Simulation summary

Compound	Symmetry	System	Theory	Remark	Result	measured
WPt₃	I4/mmm	-	PBEsol	-	mean atomic volume 15.0 Å^3/atom	-
Cu₂CrS₄	I4̄2m	-	HSE06	-	theoretical bandgap 1.15 eV	-
GaN	P4₂/mnm	-	PBEsol	without LO-TO splitting	highest optical phonon frequency at Γ 730 cm⁻¹	GaN (F-43m): highest zone-centre phonon 552 cm⁻¹
2H-ScCuO₂	P6₃/mmc	-3% axial strain along [11̄00] at fixed cross-section	PBEsol	-	E(ε) − E(0) 7.991 meV/atom; uniaxial normal stress (compression negative) -6.936 GPa	-
HfMg	P4/nmm	lattice fixed to that of HfCd	PBEsol	-	ρ0 × λ (∥ c) 24.60 10⁻¹⁶ Ω m²	-
InAl₂NSb₂	Cm	-	HISS	-	theoretical bandgap 0.00 eV	-
LaAuGa₆	P4/mmm	10 GPa	PBEsol	-	mean density of states in a window of roughly ±0.2 eV centred on EF 0.249 states/eV per atom	-
MgRhPtAl	F4̄3m	-	r2SCAN	-	lattice parameter along the a axis 6.098 Å; crystal density 10.23 g/cm3; ⟨dNN⟩ 2.641 Å	-